Q: What does TPSS give for Ti2HfCN2 (#156)?
A: The density of electronic states g(E) within roughly 0.2 eV on either side of the Fermi level is 0.352 states/eV per atom.

Task: estimate the GGA-PBEsol result for In3AlP3As (#39) (-0.5% axial strain in the [010] direction).
Answer: unit-cell edge length a 8.241 angstrom, lattice parameter b 8.179 angstrom, lattice parameter c 11.64 angstrom, density ρ 4.565 g/cm3, mean NN distance 2.447 angstrom and minimum first-shell distance around In 2.536 angstrom

Task: estimate the PBE0@PBE result for KNaLi2Se2 (#99) (ε_biax = -2% in the (001) plane).
Answer: theoretical band-gap energy 3.72 eV

Q: What does GGA-PBEsol give for ZnSnS2 (#166)?
A: The heat of formation is -0.45 eV atom⁻¹.

Task: estimate the GGA-PBE result for Cd3SeTe2 (#186).
Answer: heat of formation -0.50 eV atom⁻¹

Task: estimate the HSEsol result for w-BN (P63mc).
Answer: theoretical E_g^dir 9.901 eV
When BN (hexagonal (layered), P63/mmc) is measured, the smallest direct gap is 6.42 eV (film, 300 K, photocurrent excitation spectroscopy).

Task: estimate the PET-OMat-S (machine-learned potential) result for TiWNi2 (#123).
Answer: lowest zone-center optical phonon frequency (negative if imaginary) 130.5 1/cm

Task: estimate the GGA-PBE result for NaCl-type BaS.
Answer: theoretical band-gap energy 2.23 eV
In experiments on BaS (Fm-3m), the band gap is 3.8 eV (rock salt, indirect).